{"compound": "FePd", "space_group": "C2/m", "method": "DFT-r2SCAN", "volume [Å³ per atom]": 13.8}
{"compound": "InGeAsO6", "space_group": "P321", "method": "r2SCAN+rVV10", "volume [Å³ per atom]": 10.2}
{"compound": "La₂TiO₅", "space_group": "Pnma", "method": "DFT-r2SCAN", "volume [Å³ per atom]": 15.5, "lab value": "volume 15.46 Å³/atom (293 K, diffraction)"}
{"compound": "Ni₂AlP", "space_group": "P2₁/c", "method": "DFT-r2SCAN", "volume [Å³ per atom]": 12.2}
{"compound": "RbB₅C", "space_group": "P3₁", "method": "r2SCAN+rVV10", "volume [Å³ per atom]": 10.3}
{"compound": "NaLa2Sb3O11", "space_group": "Pn-3", "method": "DFT-r2SCAN", "volume [Å³ per atom]": 12.9}
{"compound": "Na₃Dy₄Cu₂₄AuO₃₂", "space_group": "Im3̄", "method": "r2SCAN+U", "volume [Å³ per atom]": 10.7}
{"compound": "YTa₂₆C₂₇", "space_group": "Fm3̄m", "method": "DFT-r2SCAN", "volume [Å³ per atom]": 11.2}
{"compound": "W₂Ni₇Pd", "space_group": "C2/m", "method": "DFT-r2SCAN", "volume [Å³ per atom]": 11.8}
{"compound": "Tm₂CrO₆", "space_group": "C2/c", "method": "DFT-r2SCAN", "volume [Å³ per atom]": 11.7}
{"compound": "RbGa₁₂As₁₁", "space_group": "Pm3̄n", "method": "r2SCAN+rVV10", "volume [Å³ per atom]": 25.2}
{"compound": "LiFeO2", "space_group": "C2/m", "method": "DFT-r2SCAN", "volume [Å³ per atom]": 9.2}
{"compound": "Rb₂AgVSe₄", "space_group": "Fddd", "method": "r2SCAN+rVV10", "volume [Å³ per atom]": 30.1, "lab value": "volume 30.71 Å³/atom (diffraction)"}
{"compound": "Zr2O3Te", "space_group": "P4/nmm", "method": "r2SCAN+rVV10", "volume [Å³ per atom]": 15.3}
{"compound": "Ba₈Bi₄ScGa₃O₂₄", "space_group": "I4/mmm", "method": "DFT-r2SCAN", "volume [Å³ per atom]": 14.1}
{"compound": "Co₄GeB", "space_group": "Pnma", "method": "DFT-r2SCAN", "volume [Å³ per atom]": 10.3}